| crystal | space group | case | functional | average volume per atom [Å³ per atom] | lab value |
|---|---|---|---|---|---|
| B2 AgSc | Pm-3m | - | PBEsol | 19.4 | volume = 19.86 Å³/atom (diffraction) |
| LuN₃Sc₂ | Immm | [001] axis strained uniaxially by +0.8% | r2SCAN | 12.2 | - |
| 2H-stannic sulfide | P-3m1 | +1.6% biaxial strain parallel to (0001) | PBE+D3(BJ) | 22.9 | - |
| N₃Sc₂Y | Immm | pressure: 6 GPa | MACE-MPA-0 (machine-learned potential) | 12.3 | - |
| FeCo3PtNi3 | Pmm2 | +2.4% uniaxial strain along [010] | EAM (force field) | 11.5 | - |
| Ca₂Ni₃O₈Zr₂ | I4/mmm | - | MACE-MPA-0 (machine-learned potential) | 12.7 | - |
| ordered ZnS₀.₅Se₀.₅ | Cm | -0.5% biaxial strain parallel to (100) | MACE-MPA-0 (machine-learned potential) | 21.8 | - |
| SnPb5Si2 | P3m1 | at 3 GPa | PBE | 33.6 | - |
| AsGaP₂S₆ | R3 | - | vdW-DF-cx | 22.0 | - |
| AlGa₂O₆Sc | P1 | +1.5% biaxial strain parallel to (100) | PBEsol | 10.9 | - |
| InAl3C3 | P-6m2 | +0.5% uniaxial strain along [0001] | PET-MAD-S 1.6 (machine-learned potential) | 13.7 | - |
| AgLiS | Cmcm | +1% biaxial strain parallel to (010) | PET-OMAD-S (machine-learned potential) | 18.1 | - |